Computed values

Calculations on alpha-Ta5Si3 (-1% biaxial strain in the (001) plane) with LDA yield a cell volume per atom of 15.2 Å3/atom. Experiment gives unstrained Ta5Si3 (I4/mcm) a volume of 15.76 Å³/atom (diffraction). With PET-OMAD-S (machine-learned potential), we obtain for rock-salt YSb (space group Fm-3m) (at 6 GPa) a cell volume per atom of 26.3 Å3/atom. Measurements on YSb (Fm-3m) at ambient pressure find a volume of 29.28 Å³/atom (diffraction). With PBE, we obtain for tetragonal Sr2HfSnO6 (space group P4/mmm) (at 2 GPa) a cell volume per atom of 13.9 Å3/atom. With r²SCAN, we obtain for SiO2 (space group P6422) (+1% uniaxial strain along [11-20]) a cell volume per atom of 13.7 Å3/atom. In experiments on unstrained SiO2 (P6222), the volume is 13.23 Å³/atom (diffraction).